DFT results

[DFT (PBEsol)] NaH [Fm-3m]: V/N = 13.6 Å³ per atom; vs lab value: volume 14.53 Å³/atom (diffraction)
[HSE06@PBE] ferruccite (NaBF₄) [Cmcm, #63], (001) surface, 10.4 Å thin film: calculated minimum direct band gap = 10.31 eV
[LDA (VWN)] FeCl₂ [R3̄m, #166], nanosheet, 4-layer stack: calculated band gap E_g = 0.00 eV
[DFT-LDA] ordered GeS₀.₂₅Te₀.₇₅ [Pm, #6]: m_h* (harmonic average over directions) = 0.175 mₑ
[BLYP] TaSi₂(001) surface [I4/mmm, #139], 16.3 Å thin film: E_vac − E_F = 3.79 eV; vs lab value: TaSi2 (P6222): work function 4.71 eV (298 K)
[DFT (PBE)] Sn₂CuAgNi₄ [P4/mmm, #123]: electronic density of states near the Fermi level (within about 0.4 eV) = 0.546 states/eV per atom
[MACE-MPA-0 (machine-learned potential)] CoRhFe₂(110) surface [Fm3̄m, #225], 8.2 Å thin film: specific surface energy = 2.12 J/m^2
[DFT (PBE)] Al₉Sc₉SN₁₇ [P31m, #157]: calculated width of the largest electronic gap close to E_F = 2.514 eV, calculated gap between the highest occupied and lowest unoccupied levels = 0.000 eV
[PBE0@PBE] Ga₃PAs₂(112̄0) surface [P3m1, #156], 5.9 Å thin film: electron affinity (EA) = 4.34 eV
[HSEsol] ZnS, (110)-oriented film, ~10 Å thick, outermost S replaced by Te: ionization energy = 5.14 eV
[HSE03] BiSbSe₂Te, I on the Se site (next to 1 Bi and 2 Sb) in a sheet, site fraction 1/8: calculated width of the largest electronic gap close to E_F = 1.051 eV, calculated gap between the highest occupied and lowest unoccupied levels = 0.000 eV
[DFT (PBEsol)] In₂Ir(010) surface [Fddd, #70], 10.0 Å thin film: electronic density of states near the Fermi level (within about 0.2 eV) = 0.590 states/eV per atom
[DFT (PBEsol)] AlLiO₂(001) surface [P4₁2₁2, #92], 7.8 Å thin film: mean NN distance = 1.759 Å, extent of the slab's atomic coordinates along the surface normal = 6.431 Å, minimum interatomic distance = 1.670 Å
[DFT-LDA] KNaH2 [P4/mmm], (110) surface, 12.8 Å film: specific surface energy = 0.16 J/m^2
[DFT (PBEsol)] ordered Ge₀.₅Sn₀.₅Si₂N₄ [Pm, #6] (remark: doubtful): m_h* (harmonic average over directions) = 1.586 mₑ
[HSE06@PBE] AlIn₂P₂As(112̄0) surface [P3m1, #156], 6.2 Å thin film: calculated band gap E_g = 1.32 eV
[MACE-MPA-0 (machine-learned potential)] Y₂MgC₂ [P6̄m2, #187], In on the Mg site, site fraction 1/7: energy of substitution = -0.43 eV
[DFT (PBEsol)] NiPdCoFe₃(010) surface [Amm2, #38], 3.6 Å thin film: magnetic moment per atom = 1.93 μB per atom
[SevenNet-0 (machine-learned potential)] Hf₂CSi(100) surface [Imm2, #44], 9.3 Å thin film: specific surface energy = 1.94 J/m^2
[AM05] CsSi(001) surface [Cmcm, #63], 7.8 Å thin film: electron affinity (EA) = 1.90 eV
[WC] In₃Y, (111)-oriented film, ~10 Å thick, outermost In replaced by Tl: E_vac − E_F = 3.68 eV
[DFT (PBE)] Ga5P2As2Sb [I-4m2], (100) surface, 8.0 Å film: electron affinity (EA) = 4.01 eV
[AM05] moncheite (PtTe₂): V/N = 24.8 Å³ per atom; vs lab value: volume 24.43 Å³/atom (diffraction)
[PBE0@PBE] α-quartz GeO₂(0001) surface [P3₂21, #154], 5.7 Å thin film: electron affinity (EA) = 5.51 eV
[optB88-vdW] hexagonal NiSb, Ge on the Sb site, site fraction 1/16 (remark: doubtful: it includes the strain energy of another functional's geometry): energy of substitution = -0.01 eV
[vdW-DF-cx] TiS [P6̄m2, #187], Hf on the Ti site, site fraction 1/18 (remark: doubtful: it includes the strain energy of another functional's geometry): energy of substitution = 0.09 eV
[WC] WO₃ [P4/mmm, #123], neutral O self-interstitial, (001) biaxial strain ε = +2%, 32-atom cell, O-rich limit (remark: doubtful: it includes the strain energy of another functional's geometry): E_form = 2.90 eV
[DFT (PBE)] TiAs [P6₃/mmc, #194], P on the As site (site 2 of 2), site fraction 1/16: electronic density of states near the Fermi level (within about 0.4 eV) = 0.560 states/eV per atom
[DFT-LDA] Ti₂CN [R3̄m, #166], neutral C antisite on the N site, 28 atoms/cell: average outward displacement of the defect's nearest neighbors = -0.002 Å, maximum host-atom displacement = 0.009 Å
[DFT (PBE)] HfWO4 [P4/mmm], neutral W vacancy, 24-atom cell (remark: doubtful): electronic density of states near the Fermi level (within about 0.4 eV) = 0.305 states/eV per atom
[DFT (PBE)] ordered In₀.₆Ga₀.₄As [Cm, #8]: minimum interatomic distance = 2.488 Å
[DFT-LDA] CoC₂N₂S₂ [C2/m, #12]: V/N = 13.8 Å³ per atom; vs lab value: volume 16.55 Å³/atom (2 K, diffraction)